Simulation summary

With MACE-MPA-0+D3(BJ) (machine-learned potential), we obtain for cubic BaLa2S4 (Fd-3m, No. 227) a volume of 33 Å³ per atom. With HSE06 hybrid DFT, we obtain for orthorhombic ordered ZrTaSi0.5Ge0.5 (Imma, No. 74) ((001) in-plane biaxial strain of +2%) a volume of 19 Å³ per atom. Calculations on orthorhombic LaIr (Cmcm, No. 63) with r²SCAN+rVV10 yield a volume of 24 Å³ per atom. Calculations on tetragonal AgInGeSe4 (I-4, No. 82) (uniaxial strain ∥ [001]: +1%) with AM05 yield a volume of 26 Å³ per atom. With HSE06 hybrid DFT, we obtain for Ti4PtPd (P4/mmm) a volume of 16 Å³ per atom. Calculations on tetragonal ZrO2 (P42/nmc, No. 137) with r²SCAN+D3(BJ) yield a volume of 11 Å³ per atom. In the lab, it shows a volume of 11.13 Å³/atom (diffraction). With TM, we obtain for ZnRh2In (Fm-3m) a volume of 15 Å³ per atom. Calculations on cubic Be2Au (Fd-3m, No. 227) with HISS+SOC yield a volume of 11 Å³ per atom. With DFT (PBEsol), we obtain for trigonal Hf3VP4 (P3m1, No. 156) a volume of 16 Å³ per atom. With DFT-LDA, we obtain for CuAgIn2S4 (I-4) a volume of 22 Å³ per atom. Calculations on tetragonal Ba3CdN2O (P4/mmm, No. 123) with DFT-LDA yield a volume of 22 Å³ per atom. Calculations on orthorhombic Bi2S2Se (Immm, No. 71) with DFT-LDA yield a volume of 29 Å³ per atom. Calculations on Cu3Au-type TiIr3 ((001) in-plane biaxial strain of +1%) with OFR2 yield a volume of 14 Å³ per atom. Experimentally, unstrained TiIr3 (Pm-3m) has a volume of 14.36 Å³/atom (diffraction). Calculations on orthorhombic HgSe (Pmmn, No. 59) with DFT (PBEsol) yield a volume of 32 Å³ per atom. Experimentally, HgSe (F-43m) has a volume of 28.07 Å³/atom (diffraction). With HSE06 hybrid DFT, we obtain for monoclinic Sr2AuIn3 (Cm, No. 8) a volume of 28 Å³ per atom. With r2SCAN meta-GGA, we obtain for Ga2Si2O7 (C2/m) a volume of 10 Å³ per atom. With r2SCAN meta-GGA, we obtain for RbYIn2F6 (R3) (at 3 GPa) a volume of 18 Å³ per atom. With r2SCAN meta-GGA, we obtain for monoclinic ordered LiBa0.5Ca0.5Sb0.5As0.5 (C2/m, No. 12) a volume of 26 Å³ per atom. With DFT (PBEsol), we obtain for chalcopyrite CuAlS2 a volume of 18 Å³ per atom. Experiment gives it a volume of 18.57 Å³/atom (diffraction). With DFT-LDA, we obtain for tetragonal ordered Ga0.6In0.4Bi (I-4m2, No. 119) a volume of 33 Å³ per atom. Calculations on monoclinic NaCd2InSe3S (Cm, No. 8) with MACE-MPA-0+D3(BJ) (machine-learned potential) yield a volume of 28 Å³ per atom. With r2SCAN meta-GGA, we obtain for cubic ordered BaHf0.5Zr0.5O3 (Fm-3m, No. 225) (pressure: 5 GPa) a volume of 14 Å³ per atom. Calculations on hexagonal LaFBr2 (P63/mmc, No. 194) (uniaxial strain ∥ [11-20]: -1.5%) with HSE06+D3 yield a volume of 27 Å³ per atom. Calculations on M-type LuTaO4 (uniaxial strain ∥ [001]: -0.5%) with DFT (PBEsol) yield a volume of 12 Å³ per atom. As measured, unstrained LuTaO4 (P2/c) has a volume of 11.92 Å³/atom (diffraction).